DFT results

We ran AM05 on rhombohedral PdCoOS (R3m, #160) (-2.4% uniaxial strain along [0001]) and found that its energy relative to the unstrained structure is 8.533 meV per atom and its uniaxial stress (+ tensile, − compressive) is -9.278 GPa.
We ran PET-MAD-S 1.6 (machine-learned potential) on rhombohedral Cs₃RbLi₂In₂I₁₂ (R3m, #160) and found that its B_0 is 13 GPa.
When rhombohedral Co₃InPbS₂ (R-3m, #166) is calculated with PET-OMat-S (machine-learned potential), the frequency of the lowest Γ-point optical mode (negative values denote imaginary frequencies) is 59.69 cm-1.
When Sn2CGe (P3m1) is calculated with PET-MAD-S 1.6 (machine-learned potential), the B_0 is 71 GPa.
We ran LDA on monoclinic Ga₂Al₅ (C2/m, #12) and found that its ρ is 4.035 g cm⁻³, its average nearest-neighbor distance ⟨d_NN⟩ is 2.777 Å, its cell length a is 9.487 Å, its b-axis length is 2.777 Å, its lattice parameter c is 8.639 Å and its angle β between the conventional lattice vectors a and c is 97.18 deg.
When Sb2Se3 (Pnma) (-4.5% uniaxial strain along [001], other dimensions held) is calculated with r2SCAN+rVV10 (remark: doubtful: the k-points may have missed a band edge, or a crossing of bands), the calculated E_gap is 0.71 eV. Experiment gives unstrained Sb2Se3 (orthorhombic, Pnma) a band gap of 1.2 eV.
We ran MACE-MPA-0 (machine-learned potential) on orthorhombic Sr₂ZrHfO₆ (Amm2, #38) (started as Cm) and found that its relative energy E_rel (reference: Amm2 structure) is 0.00 meV per atom.
We ran rev-vdW-DF2 on CdI2-type iron(II) bromide (P-3m1, #164) and found that its volume per atom is 24.3 Å3/atom. In experiments on it, the volume is 25.63 Å³/atom (293 K, diffraction).